Simulation summary

According to LDA, MgSiO$_3$ (R3c) has a mean electronic relative permittivity of 3.394, a long-wavelength refractive index (mean over directions) of 1.842 and a birefringence (extraordinary less ordinary index) of 0.011. Experiment gives MgSiO3 (Pbca) an electronic permittivity of 2.66 (along c, 60 K, polarised infrared reflectance). Experiment gives MgSiO3 (clinoenstatite) a refractive index of 1.654 (at 589 nm, single value for biaxial crystal). Experiment gives MgSiO3 (enstatite, Pbca) a size of the birefringence of 0.009 (single crystal, at 589 nm, natural gem mineral).